Calculated properties

We ran HSE06 on Cd3AsI2Cl (Pm) and found that its calculated direct gap Eg^dir is 1.72 eV, its calculated fundamental gap including spin–orbit effects is 1.68 eV and its calculated direct band gap with SOC is 1.68 eV.
When Nd2Br5 (P21/m) is calculated with HSE06 (remark: 4f levels left out), the calculated direct gap Eg^dir is 1.05 eV.
When Li3Mn2CrO6 (C2/m) is calculated with HSE06, the calculated direct gap Eg^dir is 2.33 eV.
When C14H12CdN4O5S2 (C2/c) is calculated with HSE06, the calculated direct gap Eg^dir is 3.35 eV and the calculated fundamental gap including spin–orbit effects is 3.30 eV.
We ran HSE06 on Rb2Ga2As2O (C2/m) and found that its calculated direct gap Eg^dir is 1.85 eV and its calculated fundamental gap including spin–orbit effects is 1.65 eV.
We ran HSE06 on Tl2U2Se5 (Cmce) and found that its calculated direct gap Eg^dir is 1.25 eV.
When BaLaInS4 (P21/m) is calculated with HSE06, the calculated direct gap Eg^dir is 2.68 eV and the calculated fundamental gap including spin–orbit effects is 2.48 eV.
When CdCo(AsO4)(OH) (Pnma) is calculated with HSE06, the calculated direct gap Eg^dir is 2.67 eV.
We ran HSE06 on SrCeO2Br (Cmc21) and found that its calculated direct gap Eg^dir is 2.07 eV.
When BaSrP2O7 (Pnma) is calculated with HSE06, the calculated direct gap Eg^dir is 6.99 eV and the calculated fundamental gap including spin–orbit effects is 6.99 eV.
When Ge2TeS (P21/m) is calculated with HSE06, the calculated direct gap Eg^dir is 1.13 eV, the calculated fundamental gap including spin–orbit effects is 0.83 eV and the calculated direct band gap with SOC is 1.10 eV.
We ran HSE06 on Al5C3N (P63mc) and found that its calculated direct gap Eg^dir is 2.45 eV and its calculated fundamental gap including spin–orbit effects is 1.62 eV. As measured, Al5C3N (alloy, P63/mmc) has a band gap of 2.2 eV.
We ran HSE06 on LaTaON2 (Pmc21) and found that its calculated direct gap Eg^dir is 2.46 eV, its calculated fundamental gap including spin–orbit effects is 2.00 eV and its calculated direct band gap with SOC is 2.43 eV. Experimentally, LaTaON2 (alloy, Imma) has a band gap of 2.0 eV (optical measurement). Experimentally, LaTaON2 (perovskite) has an optical gap of 2.0 eV (powder, 298 K, diffuse reflectance onset).
When NbF5 (C2/m) is calculated with HSE06, the calculated direct gap Eg^dir is 7.00 eV and the calculated fundamental gap including spin–orbit effects is 6.97 eV.
We ran HSE06 on Cs2AgF5 (P4/mmm) and found that its calculated direct gap Eg^dir is 1.88 eV.
We ran HSE06 on La5Nb2O12 (C2/m) and found that its calculated direct gap Eg^dir is 1.87 eV.
When Y6MnGe2S14 (P3) is calculated with HSE06, the calculated direct gap Eg^dir is 2.72 eV.
We ran HSE06 on Ba2NiTe4O10Cl2 (P-1) and found that its calculated direct gap Eg^dir is 4.56 eV and its calculated fundamental gap including spin–orbit effects is 4.49 eV.
When Sr3TaO6 (P21/c) is calculated with HSE06, the calculated direct gap Eg^dir is 0.35 eV.
We ran HSE06 on Pb4SnPoS4 (R3m) and found that its calculated direct gap Eg^dir is 0.54 eV and its calculated fundamental gap including spin–orbit effects is 0.00 eV.
We ran HSE06 on ThPa4O10 (R-3m) and found that its calculated direct gap Eg^dir is 1.60 eV.
When C6H11Cl3O2 (P21) is calculated with GW (G₀W₀@r2SCAN), the calculated direct gap Eg^dir is 9.20 eV, the VBM quasiparticle weight Z is 0.82 and the quasiparticle residue at the bottom of the conduction band is 0.84.
When Ca3OTe2 (C2/c) is calculated with HSE06, the calculated direct gap Eg^dir is 3.20 eV, the calculated fundamental gap including spin–orbit effects is 2.96 eV and the calculated direct band gap with SOC is 2.96 eV.
We ran HSE06 on Na2PbHfCl8 (P2/m) and found that its calculated direct gap Eg^dir is 3.61 eV, its calculated fundamental gap including spin–orbit effects is 3.36 eV and its calculated direct band gap with SOC is 3.38 eV.